Within r²SCAN, BaGa4O7 (P63/m) is found to have an energy of formation of -2.32 eV per atom.

Within r²SCAN, rocksalt SnS is found to have an energy of formation of -0.39 eV per atom. Experiment gives SnS (Pnma) a formation enthalpy of -24 kcal/mol, or -0.52 eV/atom (298 K).

MnSnF4 (P-1) was studied in r2SCAN+U, where its energy of formation equals -2.67 eV per atom.

Pd16S7 (I-43m) was studied in r²SCAN, where its energy of formation equals -0.32 eV per atom. Experiment gives Pd16S7 (I-43m) a formation enthalpy of -579 kJ/mol, or -0.261 eV per atom (give or take 0.016, at 298 K, by high-temperature mixing calorimetry).